1. Sr2CoNiO5 (space group P4/mmm): DFT (PBE) formation energy from the elements -1.76 eV/atom
2. ordered PtGe0.5Si0.5 (space group Pmc21): DFT (PBE) (remark: without LO-TO splitting) highest-frequency Γ mode without LO–TO splitting 370 cm^-1
3. B2 NiAl (space group Pm-3m), neutral Al-on-Ni antisite, 32-atom cell: DFT (PBEsol) mean outward NN displacement Δr around the defect 0.101 Å, maximum displacement of a host atom from its unrelaxed position 0.101 Å
4. InGaS3 (space group R32): DFT (PBE) elastic stiffness coefficient c44 16.79 GPa, Poisson's ratio from the Hill-averaged bulk and shear moduli 0.358, longitudinal wave velocity of the polycrystalline aggregate 4.914 km s⁻¹, transverse acoustic velocity vT in polycrystalline form 2.308 km s⁻¹, Debye temperature (elastic) 281.4 K
5. GeSi2N4 (space group P21/m): DFT (PBE) (remark: doubtful: it includes the strain energy of another functional's geometry) formation energy from the elements -0.71 eV/atom
6. (100)-oriented PbSi2C3 surface (space group Imm2), 9.8 Å film: PW91 electron affinity (EA) 4.77 eV
7. ordered W0.5Mo0.5N (space group P3m1), neutral missing molybdenum atom (v_Mo) (site 1 of 2), 32-atom cell: DFT (PBEsol) DOS within ~0.4 eV of EF 0.369 states/eV per atom
8. GeCrTe3 (space group R-3), nanosheet, 1 layer: HSE06 hybrid DFT computed band-gap energy 0.99 eV; vs measured: bulk GeCrTe3 (R-3): band gap = 0.6 eV (indirect, approximate)
9. 3R-molybdenum disulfide, nanosheet, 1 layer: MACE-MPA-0+D3(BJ) (machine-learned potential) cleaving energy 0.59 J m-2
10. CsBC7 (space group Amm2), neutral B vacancy, 36-atom cell: PW91 net spin magnetization integrated over the cell 1 Bohr magnetons, largest atomic spin magnetic moment 0.453 Bohr magnetons
11. InAlSb2 (space group P3m1): r2SCAN meta-GGA lattice constant a 4.487 Å, cell parameter along the c axis 7.402 Å
12. ZnBi2Se4 (space group R-3m): PBE+D3(BJ) formation energy from the elements -0.40 eV/atom
13. (100)-oriented trirutile-type MgBi2O6 surface, 9.7 Å film: DFT-LDA E_vac − E_VBM 8.04 eV
14. (100)-oriented CoNiGeSi surface (space group P21), 9.2 Å film: DFT (PBEsol) WF 4.80 eV
15. HfSnS4 (space group P2/m): r2SCAN+D3(BJ)-ATM atomic volume 23.1 Å³/atom
16. In3P2As (space group P-3m1), Si substituting for P, 1 in 8: DFT-LDA DOS within ~0.4 eV of EF 0.474 states/eV per atom
17. zinc blende gallium nitride, oxygen substituting for nitrogen (O_N), 1 in 16: SevenNet-0+D3(BJ) (machine-learned potential) energy of substitution -1.46 eV
18. CdPbSSe (space group I-4m2): DFT (PBEsol) (remark: doubtful: the cell and its end members may not have kept one structure) E_mix (ref. Pb2SSe and Cd2SSe, both P4/mmm) 25.54 meV atom⁻¹
19. SnBiSbTe4 (space group R-3m): DFT-LDA computed smallest valence-to-conduction band gap at the same k-point 0.380 eV
20. B4N2AsP (space group P1): PBE+D3(BJ) (remark: doubtful: it relaxed to a cell whose proportions differ from the given one's by over 8%) formation energy from the elements -0.24 eV/atom
21. Ti2CN (space group Pmm2): DFT-LDA (remark: doubtful) DOS within ~0.4 eV of EF 0.659 states/eV per atom
22. SnGeSeTe (space group Pmc21): rev-vdW-DF2 (remark: doubtful) effective mass of electrons 0.18 m_e
23. (010)-oriented ordered CdS0.25Se0.75 surface (space group Cm), 8.7 Å film: HSE06@PBE E_vac − E_VBM 6.48 eV
24. In5As3Sb2 (space group Cm): PBE+D3(BJ) (remark: doubtful: it includes the strain energy of another functional's geometry) formation energy from the elements -0.12 eV/atom
25. (11-20)-oriented ordered CdSe0.5Te0.5 surface (space group P3m1), 6.7 Å film: HSE06@PBE E_vac − E_VBM 6.06 eV
26. YNbMo4 (space group F-43m), neutral Nb-on-Y antisite, 24-atom cell, from the pure elements: PET-OMat-S (machine-learned potential) defect formation energy 0.11 eV
27. SnSi5Ge6 (space group Cm), neutral Ge vacancy (site 4 of 6), 36-atom cell, from the pure elements: MACE-MPA-0 (machine-learned potential) defect formation energy 1.87 eV
28. (001)-oriented ReSTe surface (space group F-43m), 5.0 Å film: r2SCAN meta-GGA (remark: doubtful: it includes the strain energy of another functional's geometry) surface energy 0.56 J m-2
29. lithium cyanamide (space group I4/mmm): HSE06 hybrid DFT computed widest DOS gap near the Fermi level EF 4.895 eV, computed E_LUMO − E_HOMO 4.895 eV
30. TiSnSe4 (space group P2/m): DFT-LDA formation energy from the elements -0.72 eV/atom
31. InAlPAs (space group R3m), (11-20) surface, 8.2 Å film: DFT (PBE) electron affinity (EA) 3.95 eV
32. (110)-oriented gallium phosphide surface, 15.4 Å film: r2SCAN meta-GGA E_vac − E_VBM 5.58 eV; vs measured: ionisation energy = 5.95 eV ((110) face)